| crystal | method | E_f [eV/atom] | experiment |
|---|---|---|---|
| hexagonal magnesium diboride | PBEsol | -0.14 | formation enthalpy -55.66 kJ/mol, or -0.1923 eV/atom (calorimetry) |